First-principles data

crystal; symmetry; system; expt.; theory; remark; result
Sr2CdO3; I4/mmm, No. 139; at 4 GPa; -; PBEsol; -; "average electronic part of the relative permittivity 4.770; directionally averaged long-wavelength refractive index 2.184"
Sr3BPO3; P63/mmc; -; -; PBEsol; -; "average electronic part of the relative permittivity 4.877; directionally averaged long-wavelength refractive index 2.208; linear birefringence (e-ray index minus o-ray index) -0.092"
In4Si3GeO14; R-3m; -; -; r2SCAN; -; "average electronic part of the relative permittivity 3.992; directionally averaged long-wavelength refractive index 1.998; linear birefringence (e-ray index minus o-ray index) -0.021"
Pb2CdS3; Cmcm; -; -; PBEsol; doubtful; "average electronic part of the relative permittivity 14.86; directionally averaged long-wavelength refractive index 3.855"
Mg2SiO4; Cmc21; +2.4% biaxial strain in the (001) plane; unstrained Mg2SiO4 (olivine): refractive index = 1.651 (at 589 nm, mean index); r2SCAN+D3(BJ); -; "average electronic part of the relative permittivity 3.115; directionally averaged long-wavelength refractive index 1.765"
Lu2ScF9; R-3; -; -; r2SCAN; -; "average electronic part of the relative permittivity 2.433; directionally averaged long-wavelength refractive index 1.560; linear birefringence (e-ray index minus o-ray index) 0.006"
γ-H2CdO2; -; -; H2CdO2 (P-3m1): refractive index = 1.7 (at 589 nm, along c); r2SCAN; -; "average electronic part of the relative permittivity 3.225; directionally averaged long-wavelength refractive index 1.796"
ordered HfSn0.5Ge0.5O4; I-4m2, No. 119; -; -; LDA; -; "average electronic part of the relative permittivity 4.498; directionally averaged long-wavelength refractive index 2.121; linear birefringence (e-ray index minus o-ray index) 0.149"
ordered ZnAl0.75Ga0.25AsO; P1, No. 1; -; -; HLE16; -; "average electronic part of the relative permittivity 6.611; directionally averaged long-wavelength refractive index 2.571"
KTlPdCl3Br; Pm, No. 6; -; -; PBEsol; -; "average electronic part of the relative permittivity 3.510; directionally averaged long-wavelength refractive index 1.873"
Ca3SbBr3; Pm-3m; -; -; r2SCAN; -; "average electronic part of the relative permittivity 4.562; directionally averaged long-wavelength refractive index 2.136; linear birefringence (e-ray index minus o-ray index) 0.000"
Ga2SiO5; Pnnm, No. 58; -; -; PBEsol; -; "average electronic part of the relative permittivity 3.288; directionally averaged long-wavelength refractive index 1.813"
SrCaNBr; P6_3mc, No. 186; -; -; LDA; -; "average electronic part of the relative permittivity 5.136; directionally averaged long-wavelength refractive index 2.266; linear birefringence (e-ray index minus o-ray index) -0.049"
ordered CsBeBr2.5Cl0.5; Cm, No. 8; -; -; r2SCAN; -; "average electronic part of the relative permittivity 2.698; directionally averaged long-wavelength refractive index 1.643"
ordered AlSi0.75Ge0.25P; Cm, No. 8; -; -; PBEsol; doubtful; "average electronic part of the relative permittivity 10.60; directionally averaged long-wavelength refractive index 3.255"
CsRbIn2I4; C2; -; -; r2SCAN; -; "average electronic part of the relative permittivity 3.825; directionally averaged long-wavelength refractive index 1.956"
ordered K0.5Rb1.5GeAs2; Cm, No. 8; -; -; PBEsol; doubtful; "average electronic part of the relative permittivity 7.027; directionally averaged long-wavelength refractive index 2.651"
In2CN2O2; P63/mmc; -; -; HLE16; -; "average electronic part of the relative permittivity 3.954; directionally averaged long-wavelength refractive index 1.988; linear birefringence (e-ray index minus o-ray index) 0.387"
ordered SrSi0.5Ge0.5O3; P2_1, No. 4; -; -; HLE16; -; "average electronic part of the relative permittivity 2.591; directionally averaged long-wavelength refractive index 1.609"
FrAgO2; Cmcm, No. 63; -; -; r2SCAN; -; "average electronic part of the relative permittivity 3.876; directionally averaged long-wavelength refractive index 1.969"
Ruddlesden–Popper Sr3Ti2O7; I4/mmm; -; electronic permittivity = 4.7 (powder, infrared reflectivity fit); AK13; -; "average electronic part of the relative permittivity 4.867; directionally averaged long-wavelength refractive index 2.206; linear birefringence (e-ray index minus o-ray index) -0.050"
FrCsIn2S4; C2, No. 5; -; -; r2SCAN+D3(BJ); -; "average electronic part of the relative permittivity 3.744; directionally averaged long-wavelength refractive index 1.935"
MgSnP2; I-42d, No. 122; +3.6% uniaxial strain along [110], other dimensions held; -; PBEsol; doubtful; "average electronic part of the relative permittivity 9.705; directionally averaged long-wavelength refractive index 3.115"
ScHfTaO6; P4_2nm, No. 102; +1.5% uniaxial strain along [100]; -; r2SCAN+D3(BJ); -; "average electronic part of the relative permittivity 4.673; directionally averaged long-wavelength refractive index 2.162"